Calculated properties

Formula; Symmetry; System; experimental value; Functional; Remark; Result
Zr2Se3Te; -; neutral missing zirconium atom (next to 5 Se and 1 Te) in a sheet, periodic cell with 24 atoms; -; HISS+SOC; -; "computed widest gap near the Fermi level 1.782 eV; computed gap between filled and empty levels 1.782 eV"
WMoS2Se2; P-6m2, no. 187; -; WMoS2Se2 (alloy, P63/mmc): optical gap 1.74 eV (nanostructure, UV-Vis absorbance); LDA; -; "computed widest gap near the Fermi level 0.504 eV; computed gap between filled and empty levels 0.504 eV"
Ag3AsS4; Pmn21, no. 31; zinc replacing arsenic, 1 in every 4 substituted; -; HSE06; -; "computed widest gap near the Fermi level 1.126 eV; computed gap between filled and empty levels 0.000 eV"
In5GaP6; P2, no. 3; carbon replacing phosphorus (next to 1 Ga and 3 In), 1 in every 12 substituted; -; HSE06; -; "computed widest gap near the Fermi level 1.351 eV; computed gap between filled and empty levels 0.000 eV"
Ti3Pt2NiSi3; P3m1; neutral Pt vacancy (site 2 of 2), 36-atom cell; -; HSE06; -; "computed widest gap near the Fermi level 0.885 eV; computed gap between filled and empty levels 0.885 eV"
PbTiO3; P21/m, no. 11; bismuth replacing lead, 1 in every 6 substituted; -; DD-RSH-CAM; -; "computed widest gap near the Fermi level 2.447 eV; computed gap between filled and empty levels 1.912 eV; net spin moment of the cell 1 μB; largest spin moment on one atom 0.178 μB"
fergusonite LuNbO4; C2/c; Sb substituting for Nb, 1 in 4; -; RS-DDH; -; "computed widest gap near the Fermi level 5.384 eV; computed gap between filled and empty levels 5.384 eV"
Mg2SeI2; -; S substituting for Se in a sheet, 1 in 7; -; N12-SX; -; "computed widest gap near the Fermi level 3.587 eV; computed gap between filled and empty levels 3.587 eV"
LaAuOS; Cmme, no. 67; neutral missing gold atom, periodic cell with 32 atoms; -; HSE06; -; "computed widest gap near the Fermi level 1.798 eV; computed gap between filled and empty levels 0.000 eV"
Ga3Al2P2As3; C2, no. 5; germanium replacing gallium (next to 2 As and 2 P), 16.7% Ge doping; -; r2SCAN; -; "computed widest gap near the Fermi level 1.399 eV; computed gap between filled and empty levels 0.000 eV"
AlNbO4; F-43m, no. 216; phosphorus replacing oxygen, 1 in every 16 substituted; -; DSH; doubtful; computed widest gap near the Fermi level 4.822 eV
chalcopyrite CdGeP2; I-42d; Te substituting for Cd, 1 in 10; undoped CdGeP2 (chalcopyrite, I-42d): band gap 1.72 eV (298 K, direct); SOGGA; -; "computed widest gap near the Fermi level 0.640 eV; computed gap between filled and empty levels 0.640 eV"
WMo3Se4Te4; -; neutral molybdenum on the selenium site (site 3 of 4) in a sheet, periodic cell with 72 atoms; -; PBEsol; doubtful; computed widest gap near the Fermi level 0.651 eV
Ga2Se2Te; I41md; -; -; PBEsol; -; "computed widest gap near the Fermi level 1.588 eV; computed gap between filled and empty levels 1.588 eV"
CuBC4N4; P-43m, no. 215; aluminum replacing copper, 1 in every 4 substituted; -; HSEsol; doubtful: the run may have ended in a false, metastable or unconverged electronic or spin state; "computed widest gap near the Fermi level 3.476 eV; computed gap between filled and empty levels 0.000 eV"
CsBeCl3; C2/m; Se substituting for Cl (3-fold site), 1 in 18; -; SCAN+rVV10; -; "computed widest gap near the Fermi level 4.001 eV; computed gap between filled and empty levels 1.293 eV"